Simulation summary

We ran rSCAN on the (110) face of GaP (gallium monophosphide) (17.5 Å thick film) and found that its conduction band minimum below the vacuum level is 4.3 eV. As measured, it has an electron affinity of 3.74 eV ((110) face, photoemission ionisation energy less the band gap).
We ran HSEsol on a free-standing 2D crystal of AlScSe₃ (space group P3m1, No. 156) (1 layer) (remark: doubtful) and found that its conduction band minimum below the vacuum level is 3.1 eV.